{"formula": "A15-type V3Ge", "case": "-3% (001) biaxial strain", "xc": "PET-OMAD-S (machine-learned potential)", "volume per atom [Å³/atom]": 12.6, "experiment": "unstrained V3Ge (Pm-3n): volume = 13.65 Å³/atom (diffraction)"}
{"formula": "spinel V3O4", "case": "+1.2% (001) biaxial strain", "xc": "MS2", "remark": "doubtful: the cell isn't fully relaxed", "volume per atom [Å³/atom]": 10.9}